Calculated properties

Sc5Co4Pd [P4/mmm, no. 123], (101) surface plane, 9.1 Å film by DFT-r2SCAN → work function 3.56 eV
Ga3AlP3Sb [Pmm2, no. 25], neutral phosphorus antisite on the antimony site, 32-atom cell, from the pure elements by DFT-PBEsol → formation energy -0.80 eV
CrZnSF5 [P1, no. 1], gallium substitutional on zinc (4-fold site), 1 in 4 by DFT-r2SCAN (remark: doubtful: the run may have ended in a false, metastable or unconverged electronic or spin state) → net spin moment of the cell 13 μB
MgZrPd [P31m, no. 157], tantalum substitutional on zirconium, 1 in 9 by MN15-L → density of states within about 0.4 eV of the Fermi level 0.900 states/eV per atom
Sc2SbSe [Pmmn, no. 59], (001) surface plane, 20.7 Å film by DFT-r2SCAN → mean distance to the nearest neighbour 2.805 Å, distance between the film's outermost nuclei 19.91 Å, shortest distance between two atoms 2.709 Å
Pt3Ni5GeSi3 [Pm, no. 6], neutral platinum-site vacancy (10-fold site), 24-atom cell, from the pure elements by PET-OMat-S (machine-learned potential) (remark: doubtful: a label or description may not fit the structure that was computed) → formation energy 1.26 eV
Nb4SeS11 [Pm, no. 6] by r2SCAN+rVV10 (remark: doubtful: it includes the strain energy of another functional's geometry) → formation energy -1.01 eV per atom
LiLa2ReO6 [P21/c], (010) surface, 11.3 Å film by DFT-HSE06 → ionization energy 4.60 eV
BaSrPBr [R3m, no. 160], (11-20) surface plane, 4.5 Å film by PBEsol+D3(BJ) → electron affinity 1.94 eV
SrTcO3 [C2/m, no. 12], (100) surface plane, 18.2 Å film by HISS → ionization energy 4.63 eV
Fe4Pd4Ni [I4/mmm], (110) surface, 11.4 Å film by DFT-r2SCAN → magnetic moment 1.63 μB per atom
PtCoO2 [R-3m, no. 166], lutetium substitutional on platinum, 1 in 7 by DFT-HSE06 → substitution energy -3.91 eV
cubic perovskite SrFeO3 by PBEsol+DMFT → largest lasting moment of a d shell in the paramagnet 3.704 μB, largest instantaneous moment of a d shell 3.870 μB
Ti4Co5Cu [P4/mmm, no. 123], (110) surface plane, 8.4 Å film by DFT-r2SCAN → density of states within about 0.2 eV of the Fermi level 0.696 states/eV per atom
Pb2Sn8SeSTe8 [Cmmm, no. 65] by rev-vdW-DF2 (remark: doubtful) → formation energy -0.40 eV per atom
Ca3Ga2Ge2 [Immm, no. 71], (010) surface plane, 11.1 Å film by BEEF-vdW → work function 3.74 eV
Zr2TiGeO8 [P2, no. 3], antimony substitutional on germanium, 1 in 4 by TASK → net spin moment of the cell 1 μB, largest spin moment on one atom 0.241 μB
RuB [P-6m2, no. 187], lead substitutional on ruthenium, 1 in 18 by DFT-r2SCAN → density of states within about 0.4 eV of the Fermi level 0.312 states/eV per atom
TiFePt2 [I4/mmm, no. 139], (100) surface plane, 5.8 Å film by DFT-r2SCAN (remark: doubtful) → work function 4.56 eV
geikielite (MgTiO3), iron substitutional on magnesium, 1 in 8 by r2SCAN+rVV10 (remark: doubtful: the run may have ended in a false, metastable or unconverged electronic or spin state) → substitution energy 3.81 eV
Fe4Pt [I4/m, no. 87], (110) surface plane, 13.8 Å film by DFT-HSE06 (remark: doubtful: it includes the strain energy of another functional's geometry) → surface energy 2.19 J/m²
BaIrO3 [C2/c] by DFT-r2SCAN → lattice constant a 5.740 Å, lattice constant b 9.919 Å, lattice constant c 14.39 Å, β of the conventional cell 91.67 °; vs observed: a = 5.746, b = 9.929, c = 14.343 Å (6-layer polytype, polycrystal, powder X-ray diffraction, on the paper's own axes)
Mn2Hg5 [P4/mbm, no. 127], (100) surface plane, 4.9 Å film by DFT (LDA) → work function 2.94 eV
LaTiO3 [C2/m], (001) surface, 5.8 Å film by DFT-HSE06 (remark: doubtful: it includes the strain energy of another functional's geometry) → surface energy 1.39 J/m²
ScAs [P63/mmc] by DFT-r2SCAN → lattice constant a 3.866 Å, lattice constant c 12.93 Å
CaIn2Bi2 [P6_3/mmc, no. 194], (0001) surface plane, 9.2 Å film by DFT-r2SCAN → mean distance to the nearest neighbour 3.041 Å, distance between the film's outermost nuclei 6.493 Å, shortest distance between two atoms 2.986 Å
PdCuSn4 [Fmmm], neutral B interstitial, 24-atom cell, from the pure elements by BLYP (remark: doubtful: it includes the strain energy of another functional's geometry) → formation energy 2.86 eV
Sn2Ge5Si5 [P-4m2, no. 115], gallium substitutional on tin, 1 in 4 by DFT-r2SCAN → lattice constant a 4.003 Å, lattice constant c 17.22 Å, mean distance from the doped site to its 4 nearest neighbours 2.409 Å, change in volume per atom -2.042 %
Ca4Mg2Co3Rh [C2, no. 5] by DFT-PBEsol → density of states within about 0.4 eV of the Fermi level 0.870 states/eV per atom, spin polarisation near the Fermi level -42.03 %, shear modulus (Hill average) 24.06 GPa, Young's modulus (Hill average) 63.49 GPa, highest zone-centre vibration of the computed cell 296.0 cm⁻¹, largest spin moment on one atom 1.123 μB
Nb4Ni3PtSi8 [I-42m, no. 121] by PET-OMat-S (machine-learned potential) → formation energy -0.55 eV per atom
stishovite (SiO2), (100) surface plane, 4.2 Å film by revTPSS (remark: doubtful: it includes the strain energy of another functional's geometry) → surface energy 1.23 J/m²; vs observed: SiO2 (amorphous): mean surface energy = 0.259 J/m² (296 K, heat of solution)
orthorhombic CaGeO3 perovskite, bismuth substitutional on germanium, 1 in 8 by DFT-PBEsol → net spin moment of the cell 0.996 μB, largest spin moment on one atom 0.142 μB